DFT results

BaPd3Ag2 (Cmmm), (130) surface by r²SCAN -> electron work function 3.67 eV
Nb2AuAl3 (P6_3/mmc, hexagonal) by r²SCAN -> calculated bandgap energy 0.00 eV
Ag24Mg7CrF48 (P-1, triclinic) by HSE -> calculated bandgap energy 0.00 eV
(301) KAlTe2 surface (I4/mcm, tetragonal) by r2SCAN+rVV10 -> surface energy per unit area 0.39 J/m^2
KPN2 (I-42d) by Slack's formula on r2SCAN+rVV10's elastic constants -> lattice thermal conductivity at room temperature from the Slack model 8.0 W/m-K
CdZn4S5 (I-4), (312) surface by DD-RSH-CAM, as a correction to r2SCAN+rVV10 -> DD-RSH-CAM ionization potential 7.17 eV, DD-RSH-CAM electron affinity 3.42 eV
Sc2S3 (Fddd, orthorhombic), Cd_Sc by r2SCAN, against HSE06's band edges -> acceptor level above the VBM 0.28 eV, deepest defect energy level (above the VBM or below the CBM, whichever is closer) 0.28 eV, defect emission peak energy 1.38 eV, classical capture barrier 1.41 eV
NdMgNi4H4 (Pmn2_1, orthorhombic) by r²SCAN -> bulk modulus K 119 GPa
Pb2SeS (R-3m, rhombohedral) by HSE06 with spin-orbit coupling where it matters, at 300 K -> HSE06 hole DOS mass 0.15 m_0
Zn2GaV3O11 (P-1, triclinic) by r²SCAN -> enthalpy of formation -2.27 eV atom⁻¹
(201) La2Rh2Cd surface (P4/mbm, tetragonal) by DFT-LDA -> surface energy per unit area 0.99 J/m^2
PbZn7Ga16Ge8N32 (I-42m, tetragonal) by r2SCANh -> enthalpy of formation -0.44 eV atom⁻¹
Li2ZnSnS4 (I-4, tetragonal) by HSE -> calculated bandgap energy 3.33 eV [observed: Li2ZnSnS4 (Pc): band gap = 2.87 eV (powder, diffuse reflectance)]
TiCu3 (Pm-3m, cubic) by r2SCAN+rVV10 -> calculated bandgap energy 0.00 eV
Li3LaBi2 (P-3m1) by r²SCAN -> enthalpy of formation -0.89 eV atom⁻¹
Zn4B6O12Se (I-43m, cubic) by r2SCAN+rVV10 -> crystal density 4.42 g/cc, energy above the convex hull of competing phases -24 meV atom⁻¹, cohesive energy E_c 5.82 eV atom⁻¹
Co2AlO4 (Imma, orthorhombic), neutral V_O, O-rich by r2SCAN+U -> E_form 4.76 eV
α-TeO2 (P41212), no spin by HSE -> calculated bandgap energy 4.15 eV [observed: TeO2 (P41212): band gap = 3.58 eV (powder, 295 K, diffuse reflectance)]
MnSnTeO6 (P321, trigonal) by r²SCAN -> crystal density 6.12 g/cc, energy above the convex hull of competing phases 72 meV atom⁻¹, cohesive energy E_c 4.45 eV atom⁻¹
TaV3Te8 (P-6m2, hexagonal) by r2SCAN+rVV10 -> enthalpy of formation -0.41 eV atom⁻¹
Ni5ZrO4(BO3)2 (Pnma, orthorhombic) by r2SCAN+U -> highest magnetic moment on any atom 1.70 Bohr magnetons, magnetic polarization J 0.00 T, E(lowest non-FM order) − E(FM) -16 meV per magnetic atom
SrPtTeO6 (P312, trigonal) by r2SCANh -> calculated minimum vertical gap between the valence and conduction bands 3.82 eV, calculated band gap in the presence of spin-orbit coupling 3.62 eV, crystal density 6.62 g/cc, energy above the convex hull of competing phases -58 meV atom⁻¹
(310) Hf2Sb3Te surface (Pnnm, orthorhombic) by r2SCAN+rVV10 -> electron work function 4.35 eV
Zr4PdGa (I422, tetragonal) by r²SCAN -> magnetic moment per atom 0.00 Bohr magnetons per atom